Computed values

Calculations on Cr2CoO4 spinel with r2SCAN+U yield an incompressibility of 198 GPa. Experimentally, it has a bulk modulus of 209 GPa (powder, synchrotron XRD in diamond anvil cell). With r²SCAN, we obtain for Sr3BO3P (No. 194) an incompressibility of 61 GPa. Calculations on NiCaSi2O6 clinopyroxene with r²SCAN yield an incompressibility of 126 GPa. Experimentally, NiCaSi2O6 (C2/c) has a bulk modulus of 124 GPa (single crystal, single-crystal X-ray P-V data to 7.76 GPa). Calculations on Ta2WPd intermetallic (No. 129) with r²SCAN yield an incompressibility of 231 GPa. With r²SCAN, we obtain for the lithium nitride LiN3 (No. 12) an incompressibility of 40 GPa. In experiments on LiN3 (C2/m), the bulk modulus is 19.1 GPa (equation of state). With r2SCAN+rVV10, we obtain for VCuRb2Te2Se2 (No. 43) an incompressibility of 19 GPa. With r²SCAN, we obtain for CsSb2O4(PO4) (C2/m) an incompressibility of 84 GPa. With r²SCAN, we obtain for α-AgSO4 (No. 15) an incompressibility of 35 GPa. With r2SCAN+D4, we obtain for Pt3Bi5Se (P31m) an incompressibility of 49 GPa. Calculations on Nb14Sc2Ba5O23F2 (No. 139) with GGA-PBEsol yield an incompressibility of 168 GPa. Calculations on the scandium vanadium carbide Sc6V24C25 (No. 83) with r²SCAN yield an incompressibility of 236 GPa. With r2SCAN+rVV10, we obtain for the copper iridium telluride CuIrTe2 (No. 58) an incompressibility of 119 GPa. Calculations on Al4BeTl4Si2S13 (No. 120) with r²SCAN yield an incompressibility of 17 GPa. Calculations on the platinum silicide Pt3Si (No. 62) with GGA-PBEsol yield an incompressibility of 216 GPa. With r²SCAN, we obtain for Sr2FeCrO8 (P-1) an incompressibility of 62 GPa. With r2SCAN+rVV10, we obtain for In24GeBi22Te (No. 115) an incompressibility of 39 GPa. With r2SCAN+rVV10, we obtain for the cesium tin selenide CsSn7Se14 (No. 148) an incompressibility of 16 GPa. With r²SCAN, we obtain for Fe13Al (P4/mmm) an incompressibility of 168 GPa. With r²SCAN, we obtain for the molybdenum aluminum boride Mo7Al6B28 (No. 175) an incompressibility of 235 GPa. Calculations on Al14Ga8Mg3Sr8Li7N31 (No. 1) with r²SCAN yield an incompressibility of 126 GPa. With r²SCAN, we obtain for the ruthenium niobium oxide RuNbO4 (No. 109) an incompressibility of 249 GPa. Calculations on the titanium niobium selenide TiNb2Se6 (No. 164) with r2SCAN+rVV10 yield an incompressibility of 42 GPa. With r2SCAN+rVV10, we obtain for SiB4CP4 (No. 8) an incompressibility of 180 GPa. Calculations on the zirconium telluride Zr2Te (No. 129) with r2SCAN+rVV10 yield an incompressibility of 63 GPa. Calculations on the lutetium gold oxide LuAu3O6 (No. 12) with r²SCAN yield an incompressibility of 108 GPa. Calculations on the iron gallium oxide FeGa3O6 (No. 206) with r2SCAN+U yield an incompressibility of 208 GPa. Calculations on the rubidium titanium fluoride Rb2TiF6 (No. 164) with r2SCAN+U+rVV10 yield an incompressibility of 35 GPa. With r²SCAN, we obtain for AlF3 (Cmmm) an incompressibility of 88 GPa. In experiments on AlF3 (R-3c), the bulk modulus is 53.06 GPa (powder, 295 K, diamond-anvil X-ray diffraction). With r²SCAN, we obtain for ZrGeAs (No. 129) an incompressibility of 118 GPa. With r2SCAN+rVV10, we obtain for the rubidium zirconium nitride RbZr4N5 (No. 166) an incompressibility of 174 GPa. With r2SCAN+U, we obtain for the strontium copper molybdenum oxide Sr3Cu2Mo4O16 (No. 1) an incompressibility of 58 GPa. Calculations on pyrochlore Ta2Cd2O7 with r2SCAN+U yield an incompressibility of 174 GPa.